Computed values

HSE gives a Mn<sub>Zn</sub> center (site 4 of 4) in triclinic magnesium cadmium zinc oxide MgCdZn<sub>4</sub>O<sub>6</sub> (P1) (1 of 8 replaced) (remark: doubtful) a calculated largest energy gap near the Fermi level of 1.264 eV. GGA-PBE gives Cs3As5O9 (P31m) a calculated largest energy gap near the Fermi level of 3.138 eV and a calculated energy of the lowest unoccupied state relative to the highest occupied state of 3.138 eV. GGA-PBEsol gives a Se<sub>Te</sub><sup>0</sup> center in a sheet of InGaSeTe (36 atoms/cell) a calculated largest energy gap near the Fermi level of 0.529 eV and a calculated energy of the lowest unoccupied state relative to the highest occupied state of 0.529 eV. Measurements on undoped PbS0.5Se0.5 (alloy, Fm-3m) find a band gap of 0.33 eV (300 K). GGA-PBEsol predicts that an Al<sub>Pb</sub> center (next to 2 S and 4 Se) in monoclinic Pb<sub>2</sub>SSe (C2/m) (Al doping level: 6.25%) has a calculated largest energy gap near the Fermi level of 0.471 eV and a calculated energy of the lowest unoccupied state relative to the highest occupied state of 0.000 eV. Measurements on Ga3AlN4 (alloy, P63mc) find a band gap of 3.95 eV (film, 106 nm, 300 K, spectroscopic ellipsometry). GGA-PBE predicts that a Pb<sub>Al</sub> center in monoclinic gallium aluminum nitride Ga<sub>3</sub>AlN<sub>4</sub> (Pm) (1 of 4 replaced) has a calculated largest energy gap near the Fermi level of 1.416 eV and a calculated energy of the lowest unoccupied state relative to the highest occupied state of 0.000 eV. In the lab, SiC (α, P63mc) shows a band gap of 3.02 eV (indirect). DFT-LDA predicts that SiC (P3m1) has a calculated largest energy gap near the Fermi level of 1.699 eV and a calculated energy of the lowest unoccupied state relative to the highest occupied state of 1.699 eV. HSE06@PBE predicts that a neutral S vacancy (site 2 of 2) in Zn4S2SeTe (R3m) (32-atom cell) has a calculated largest energy gap near the Fermi level of 1.260 eV and a calculated energy of the lowest unoccupied state relative to the highest occupied state of 1.260 eV. HSE06+D3(BJ) gives rhombohedral yttrium scandium nitride Y<sub>3</sub>Sc<sub>4</sub>N<sub>7</sub> (R3m) a calculated largest energy gap near the Fermi level of 0.893 eV and a calculated energy of the lowest unoccupied state relative to the highest occupied state of 0.893 eV. As measured, undoped BaTiO3 (tetragonal, P4mm) has a band gap of 3.2 eV. SCAN gives Sr substituting for Ba in BaTiO3 (Amm2) (1 in 6) a calculated largest energy gap near the Fermi level of 2.462 eV and a calculated energy of the lowest unoccupied state relative to the highest occupied state of 2.462 eV. SCAN gives monoclinic Ga<sub>3</sub>P<sub>2</sub>As (Cm) a calculated largest energy gap near the Fermi level of 1.346 eV and a calculated energy of the lowest unoccupied state relative to the highest occupied state of 1.346 eV. PBEsol+D3 predicts that an Al<sub>Cd</sub> center (site 1 of 5) in rhombohedral Cd<sub>5</sub>SSe<sub>4</sub> (R3m) (Al doping level: 6.67%) has a calculated largest energy gap near the Fermi level of 0.527 eV and a calculated energy of the lowest unoccupied state relative to the highest occupied state of 0.000 eV. GGA-PBEsol predicts that Bi substituting for Zn (site 3 of 3) in Mg2Zn3Te5 (Cm) (1 in 9) has a calculated largest energy gap near the Fermi level of 1.097 eV and a calculated energy of the lowest unoccupied state relative to the highest occupied state of 0.000 eV.